Simulation summary

YInN2 (P4/mmm)
functional: PBE
volume: 14.0 Å³ per atom

pre-perovskite PbTiO₃
functional: PET-OMat-S (machine-learned potential)
volume: 15.4 Å³ per atom
measured: volume = 14.65 Å³/atom (293 K, diffraction)

Sr₂RuHfO₆ (P4/mmm, tetragonal), at 8 GPa
functional: LAK
volume: 12.8 Å³ per atom

Co3PdPt2 (P3m1)
functional: PBEsol
volume: 13.0 Å³ per atom

L12 FePd₃ (Pm-3m, cubic)
functional: PBEsol
volume: 14.0 Å³ per atom

Hf2ZrTiS8 (P-42m)
functional: revPBE
volume: 20.4 Å³ per atom

LaInSc₂O₆ (R3, rhombohedral)
functional: PBEsol
volume: 14.1 Å³ per atom

Tl₂Al₅ (C2/m, monoclinic)
functional: PBEsol
volume: 20.9 Å³ per atom

NiGa₂O₄ (R3m, rhombohedral), +0.75% uniaxial strain along [0001]
functional: PBE
volume: 10.6 Å³ per atom

GaBP₂ (P-4m2, tetragonal)
functional: PET-OMat-S (machine-learned potential)
volume: 15.9 Å³ per atom

Ga₃PAs₂ (I-4m2, tetragonal)
functional: PBE+D3
volume: 22.5 Å³ per atom

In3GaAs3Bi (Amm2)
functional: MACE-MPA-0 (machine-learned potential)
volume: 30.9 Å³ per atom

rock-salt CsF (Fm-3m), +3% biaxial strain in the (001) plane
functional: rev-vdW-DF2
volume: 29.0 Å³ per atom
measured: unstrained CsF (Fm-3m): volume = 27.11 Å³/atom (diffraction)

GeSn5 (P3m1), -1.5% uniaxial strain along [0001]
functional: PBEsol
volume: 32.5 Å³ per atom

In₂ScAlO₆ (P4/mmm, tetragonal)
functional: PW91
volume: 11.7 Å³ per atom

Ga2PSb (P-4m2)
functional: PBE+D3
volume: 24.8 Å³ per atom